Simulation summary

As measured, undoped MgSiAs2 (I-42d) has an optical gap of 1.83 eV (at an unstated temperature).
Q: What does r2SCAN meta-GGA give for the neutral silicon self-interstitial (Si_i) in chalcopyrite MgSiAs2 (simulation box of 32 atoms)?
A: The calculated widest gap near the Fermi level is 1.061 eV and the calculated gap between filled and empty levels is 1.061 eV.

Q: What does HSE06 hybrid DFT give for a sheet of Sb2S3?
A: The calculated widest gap near the Fermi level is 2.122 eV and the calculated gap between filled and empty levels is 2.122 eV.

Q: What does DFT (PBE) give for a neutral silicon monovacancy (VSi) in GeSiO4 [P-421m, #113] (simulation box of 24 atoms) (remark: doubtful: the moment doesn't fit the electron count, so bands are partly filled on this k-mesh)?
A: The calculated widest gap near the Fermi level is 2.666 eV and the calculated gap between filled and empty levels is 0.000 eV.

Task: estimate the DFT (PBEsol) result for bromine incorporated on the selenium sublattice (BrSe) in HfSSe [P3m1, #156] (site fraction 1/9).
Answer: calculated widest gap near the Fermi level 0.799 eV and calculated gap between filled and empty levels 0.000 eV

Q: What does DFT (PBE) give for a neutral Al interstitial in InGa3AlN5 [Cm] (30-atom cell)?
A: The calculated widest gap near the Fermi level is 0.808 eV and the calculated gap between filled and empty levels is 0.000 eV.

Experimentally, TiO2 (P42/mnm) has a band gap of 3.0 eV (rutile).
Task: estimate the HSE06 hybrid DFT result for rutile TiO2 [P42/mnm].
Answer: calculated widest gap near the Fermi level 3.337 eV and calculated gap between filled and empty levels 3.337 eV

Task: estimate the HSE06 hybrid DFT result for boron incorporated on the carbon sublattice (BC) (next to 4 Si) in SnSi4C5 [I-4, #82] (site fraction 1/20) (remark: doubtful: the moment doesn't fit the electron count, so bands are partly filled on this k-mesh).
Answer: calculated widest gap near the Fermi level 1.921 eV, calculated gap between filled and empty levels 0.000 eV, net spin moment of the cell 0.748 μB and largest spin moment on one atom 0.099 μB

As measured, BiTeI (P3m1) has an optical gap of 0.45 eV (295 K, indirect edge, includes energy of participating phonon, absorption edge).
Q: What does PBE+D3 give for BiTeI [P3m1, #156]?
A: The calculated widest gap near the Fermi level is 1.219 eV and the calculated gap between filled and empty levels is 1.219 eV.

Q: What does DFT (PBEsol) give for carbon incorporated on the nitrogen sublattice (CN) in Sr2NI [R-3m, #166] (site fraction 1/7)?
A: The calculated widest gap near the Fermi level is 0.928 eV and the calculated gap between filled and empty levels is 0.239 eV.

Experimentally, undoped SrTiO3 (Pm-3m) has a band gap of 3.2 eV (298 K).
Q: What does DFT (PBEsol) give for yttrium incorporated on the strontium sublattice (YSr) in cubic SrTiO3 [Pm-3m, #221] (site fraction 1/8)?
A: The calculated widest gap near the Fermi level is 2.013 eV and the calculated gap between filled and empty levels is 0.000 eV.

Task: estimate the r2SCAN+D3(BJ) result for Na3NO3 [I4cm, #108].
Answer: calculated widest gap near the Fermi level 2.978 eV and calculated gap between filled and empty levels 1.152 eV

Q: What does r2SCAN0 give for SnSi2C3 [P3m1]?
A: The calculated widest gap near the Fermi level is 2.385 eV and the calculated gap between filled and empty levels is 2.385 eV.

Task: estimate the B3LYP result for the gallium aluminum nitride GaAl5N6 [P3m1, #156].
Answer: calculated widest gap near the Fermi level 5.134 eV and calculated gap between filled and empty levels 5.134 eV

In the lab, undoped LiNbO3 (R3c) shows an optical gap of 3.85 eV (optical absorption).
Task: estimate the DFT (PBEsol) result for W substituting for Nb in ferroelectric LiNbO3 [R3c] (1 in 8).
Answer: calculated widest gap near the Fermi level 2.740 eV and calculated gap between filled and empty levels 0.000 eV

Experiment gives undoped GaS (2H beta layered hexagonal, P63/mmc) a band gap of 2.58 eV (300 K, optical absorption).
Task: estimate the r2SCAN+D3(BJ) result for cadmium incorporated on the gallium sublattice (CdGa) in β-GaS ((0001)-oriented, in-plane biaxial strain of -2.25%, 1 of 16 sites doped) (remark: doubtful: the moment doesn't fit the electron count, so bands are partly filled on this k-mesh).
Answer: calculated widest gap near the Fermi level 1.736 eV and calculated gap between filled and empty levels 0.000 eV

Experimentally, WMoS2Se2 (alloy, P63/mmc) has an optical gap of 1.74 eV (nanostructure, UV-Vis absorbance).
Q: What does HSE06 hybrid DFT give for WMoS2Se2 [P-6m2, #187]?
A: The calculated widest gap near the Fermi level is 1.381 eV and the calculated gap between filled and empty levels is 1.381 eV.

Task: estimate the DFT (PBEsol) result for a neutral silicon-on-zirconium antisite defect (SiZr) (4-fold site) in HfZr2SiO8 [I-4, #82] (simulation box of 24 atoms).
Answer: calculated widest gap near the Fermi level 4.027 eV and calculated gap between filled and empty levels 4.027 eV

Task: estimate the DFT (PBEsol) result for the neutral germanium self-interstitial (Ge_i) in Ge3Si3N8 [P31c, #159] (simulation box of 28 atoms).
Answer: calculated widest gap near the Fermi level 1.835 eV and calculated gap between filled and empty levels 0.957 eV

Q: What does vdW-DF give for selenium incorporated on the sulfur sublattice (SeS) in orthorhombic SiS2 (site fraction 1/24)?
A: The calculated widest gap near the Fermi level is 2.587 eV and the calculated gap between filled and empty levels is 2.587 eV.

Experiment gives GeBiSbTe4 (trigonal, R-3m) a band gap of 0.2 eV.
Q: What does r2SCAN+rVV10 give for GeBiSbTe4 [R3m]?
A: The calculated widest gap near the Fermi level is 0.572 eV and the calculated gap between filled and empty levels is 0.572 eV.

Task: estimate the HSE06+D3(BJ) result for a neutral sulfur monovacancy (VS) in Al4Se3S [P3m1, #156] (simulation box of 32 atoms).
Answer: calculated widest gap near the Fermi level 1.170 eV and calculated gap between filled and empty levels 1.170 eV

When SiO2 (amorphous, fused silica) is measured, the band gap is 9.0 eV (298 K).
Q: What does DFT (PBEsol) give for SiO2 [Pna21, #33]?
A: The calculated widest gap near the Fermi level is 6.189 eV and the calculated gap between filled and empty levels is 6.189 eV.

Q: What does rSCAN give for silicon incorporated on the aluminum sublattice (SiAl) in AlB2P3 [P3m1, #156] (site fraction 1/4)?
A: The calculated widest gap near the Fermi level is 0.327 eV and the calculated gap between filled and empty levels is 0.000 eV.

Q: What does HSE06 hybrid DFT give for the scandium indium gallium oxide Sc2InGaO6 [R3, #146]?
A: The calculated widest gap near the Fermi level is 4.936 eV and the calculated gap between filled and empty levels is 4.936 eV.